Simulation summary

Within HSE06, Mg2SiGeN4 [Pc] (remark: doubtful: it includes the strain energy of another functional's geometry) is found to have a MgGeN2–MgSiN2 mixing energy (Pna21 endmembers as reference) of 2.393 meV per atom. Zn2SnGeN4 [Pc] was studied in PBE, where its hole conductivity effective mass (directional harmonic mean) equals 0.286 m0. Within PBE, a (1 1 0)-oriented surface of stishovite (SiO2) (14.8 Å film) is found to have an E_vac − E_CBM of 4.0 eV. In experiments on SiO2 (amorphous), the electron affinity is 0.9 eV (300 K, approximate). Within PBE, a (0 1 0)-oriented surface of Ga3Sb2P [Imm2] (12.5 Å film) is found to have an ionisation energy of 4.4 eV. Within PBEsol+D3, a nanosheet of SnSSe [P2/m] (1 layer) is found to have a calculated VBM–CBM gap of 0.8 eV. As measured, SnSSe (alloy, P-3m1) has a band gap of 1.59 eV (nanostructure, diffuse reflectance). Within PET-MAD-S 1.6+D3(BJ) (machine-learned potential), a nanosheet of BiSbTe3 [R3m] (3 layers) is found to have an energy of cleavage of 0.4 J/m^2. In2AlP2As [P3m1] was studied in SCAN, where its calculated smallest direct gap equals 1.082 eV. A (1 0 1)-oriented surface of γ-TiCu (8.3 Å film) was studied in r2SCAN, where its work function equals 4.4 eV.